Computed values

B11 AuTi (#129) by GGA-PBE → electronic density of states near the Fermi level (within about 0.2 eV) 0.522 states/eV per atom, average Fermi velocity 4.242 10⁵ m/s
tetragonal RuHfSn$_{2}$O$_{6}$ (#123) by RPBE → electronic density of states near the Fermi level (within about 0.2 eV) 0.347 states/eV per atom, spin polarization around the Fermi energy -33.83 %, maximum local spin moment 1.188 Bohr magnetons
trigonal Ga$_{2}$NP (#156), -1.2% uniaxial deformation along [0001] by GGA-PBEsol → softest optical mode frequency at q = 0 (negative if unstable) 86.71 cm-1
tetragonal HfGeO$_{4}$ (#125) by GGA-PBEsol → theoretical smallest direct gap 3.825 eV
tetragonal ZnMgO$_{2}$ (#123), -3% uniaxial deformation along [100] by GW (G0W0 from PBE) → theoretical smallest direct gap 4.619 eV; vs experiment: ZnMgO2 (alloy, P63mc): band gap = 4.5 eV (film)
tetragonal Ru$_{2}$CaP$_{2}$ (#139) by GGA-PBEsol → enthalpy of formation -0.97 eV per atom
hexagonal Mn$_{2}$SrBaO$_{6}$ (#187), antiferromagnetic order between adjacent (0001) planes by PBEsol+U → maximum local spin moment 2.916 Bohr magnetons
orthorhombic Co$_{2}$MgO$_{3}$ (#36) by GGA-PBE → magnetic moment per atom 1.00 μB per atom
half-Heusler BiPdDy by GGA-PBE (remark: not the ground state) → magnetic moment per atom 1.59 μB per atom
In3GaSe4 (Pm), -3.6% uniaxial strain along [100] by r2SCAN+D4 → hole effective mass (harmonic mean over directions) 0.236 mₑ
wurtzite GaAs (#186), (0001) in-plane biaxial strain of -0.75% by HSE → theoretical band-gap energy 1.33 eV; vs experiment: unstrained GaAs (phase not stated): band gap = 1.43 eV (near room temperature)
monoclinic BaSeS (#9) by PBE0@PBE → theoretical smallest direct gap 2.686 eV